{"compound": "chalcopyrite AgTlTe2", "method": "r2SCANh", "remark": "doubtful: the k-mesh, or the interpolation on it, may be too coarse", "calculated direct gap E_g,dir [eV]": 0.171}
{"compound": "SrIn2O4", "space_group": "#40", "method": "r2SCAN-L", "hole conductivity effective mass (directional harmonic mean) [m₀]": 1.267}
{"compound": "W3CAs", "space_group": "#63", "method": "N12", "electronic DOS in a window of about ±0.2 eV centered on the Fermi energy [states/eV per atom]": 0.626}
{"compound": "LaInS2", "space_group": "#166", "system": "ε_biax = -3% in the (0001) plane", "method": "HSE06", "out-of-plane strain normal to (0001) [%]": 2.421}
{"compound": "La2Fe4AsPN2", "space_group": "#38", "system": "without spin polarization", "method": "PBEsol", "lattice constant a [Å]": 6.764, "b-axis length [Å]": 3.782, "unit-cell edge length c [Å]": 10.56, "mass density [g/cc]": 7.807, "mean distance to the closest neighbouring atom [Å]": 2.050}
{"compound": "Ga6PAs5", "space_group": "#5", "system": "+1% uniaxial deformation along [100]", "method": "AM05", "calculated direct gap E_g,dir [eV]": 0.551}
{"compound": "SrPbHf2O6", "space_group": "#44", "system": "+1.5% (100) biaxial strain, out-of-plane dimension fixed", "method": "PBEsol", "optical transition energy (median) [eV]": 6.615, "strain energy E_s [meV/atom]": 7.016, "average in-plane stress (σ_xx + σ_yy)/2 (tensile > 0) [GPa]": 5.645}
{"compound": "TiSi2-type TiGe2", "system": "-3% uniaxial deformation along [010]", "method": "PET-MAD-S 1.6 (machine-learned potential)", "strain energy E_s [meV/atom]": 7.764, "σ (uniaxial, tension positive) [GPa]": -5.396}
{"compound": "C6H12N2PdS4", "space_group": "P-1", "system": "at 1.5 GPa", "method": "EV93", "hole conductivity effective mass (directional harmonic mean) [m₀]": 2.765}
{"compound": "CaSn2S3", "space_group": "P-3m1", "system": "at 4.5 GPa", "method": "PBEsol+D3(BJ)", "remark": "doubtful: the gap is so narrow that the bands may be crossed or inverted", "calculated bandgap [eV]": 0.05}
{"compound": "GaAl4As4Sb", "space_group": "Imm2", "system": "-1.5% biaxial strain in the (001) plane", "method": "MACE-MPA-0 (machine-learned potential)", "volume [Å3/atom]": 24.2}
{"compound": "Cu4Zn2SiGeS8", "space_group": "C2", "system": "+3% uniaxial strain along [010], other dimensions held", "method": "BEEF-vdW", "hole conductivity effective mass (directional harmonic mean) [m₀]": 0.748}
{"compound": "Pb2H2Cl4", "space_group": "#14", "method": "r2SCAN+rVV10", "calculated bandgap [eV]": 1.04}
{"compound": "Ba2Mg3Sb2O2", "space_group": "#139", "method": "PET-OMat-S (machine-learned potential)", "Hill shear modulus [GPa]": 33.76, "polycrystalline Young's modulus (Hill) [GPa]": 82.64, "C11 [GPa]": 93.81, "C12 [GPa]": 48.22, "C13 [GPa]": 28.28, "C33 [GPa]": 66.17}
{"compound": "CuBiO2", "space_group": "#194", "method": "r2SCAN", "m_e* [m₀]": 0.42}
{"compound": "SiSn", "space_group": "#91", "method": "rSCAN", "calculated direct gap E_g,dir [eV]": 0.183}
{"compound": "Ca2PtO4", "space_group": "Cmmm", "method": "BEEF-vdW", "ΔH_f [eV atom⁻¹]": -2.08}
{"compound": "Na5InF8", "space_group": "#82", "method": "PBEsol", "remark": "doubtful: differences from other cells or methods may come from unequal k-meshes, smearings or other settings", "optical transition energy (median) [eV]": 13.16}
{"compound": "VInF3", "space_group": "#221", "method": "HSE06", "total magnetic moment per atom [μB per atom]": 0.00}
{"compound": "SrBi4O6Br2", "space_group": "#139", "method": "r2SCAN+D3(BJ)", "lattice constant a [Å]": 3.940, "unit-cell edge length c [Å]": 31.82, "mass density [g/cc]": 7.929, "mean distance to the closest neighbouring atom [Å]": 2.409}
{"compound": "LaAgO3", "space_group": "#40", "method": "PBEsol", "lowest ω_opt(Γ) (< 0 if imaginary) [cm-1]": 99.92}
{"compound": "SnGe", "space_group": "#38", "system": "-0.5% uniaxial deformation along [100]", "method": "PBEsol", "remark": "doubtful", "strain energy E_s [meV/atom]": 0.306}
{"compound": "Nb5Mn4Ru", "space_group": "#123", "system": "ε_biax = +2% in the (001) plane", "method": "PBEsol", "volume [Å3/atom]": 14.5}
{"compound": "ZrTi2WC4", "space_group": "C2/m", "method": "HSE06", "ΔH_f [eV atom⁻¹]": -0.75}
{"compound": "IrSe2", "space_group": "#136", "lab value": "IrSe2 (Pnma): volume 19.35 Å³/atom (diffraction)", "method": "SCAN", "volume [Å3/atom]": 20.2}
{"compound": "Mg2As2O7", "space_group": "#2", "lab value": "Mg2As2O7 (C2/m): volume 11.77 Å³/atom (diffraction)", "method": "PBEsol", "volume [Å3/atom]": 12.0}
{"compound": "C26H8F4N4S2", "space_group": "P21/c", "system": "at 1.5 GPa", "method": "rVV10", "remark": "doubtful: the gap is so narrow that the bands may be inverted", "m_e* [m₀]": 1.51}
{"compound": "Hf2TaPtS8", "space_group": "#156", "method": "r2SCAN+rVV10", "mass density [g/cc]": 6.588, "mean distance to the closest neighbouring atom [Å]": 2.484, "lattice constant a [Å]": 3.542, "unit-cell edge length c [Å]": 22.95, "average distance from the Pt site to its 6 nearest neighbors [Å]": 2.388}
{"compound": "Co6PdGe4", "space_group": "#156", "method": "PBEsol", "mass density [g/cc]": 9.011, "mean distance to the closest neighbouring atom [Å]": 2.330, "lattice constant a [Å]": 3.941, "unit-cell edge length c [Å]": 10.28, "average distance from the Pd site to its 11 nearest neighbors [Å]": 2.625}
{"compound": "CuGaBr4", "space_group": "#82", "method": "B1WC", "calculated direct gap E_g,dir [eV]": 3.332}
{"compound": "Hg3AlSn4", "space_group": "#65", "method": "PBEsol", "mass density [g/cc]": 9.553, "mean distance to the closest neighbouring atom [Å]": 3.074, "lattice constant a [Å]": 4.542, "b-axis length [Å]": 4.980, "unit-cell edge length c [Å]": 16.96, "average distance from the Hg site to its 12 nearest neighbors [Å]": 3.284}
{"compound": "CaOsN3", "space_group": "#63", "method": "r2SCAN", "volume [Å3/atom]": 13.7}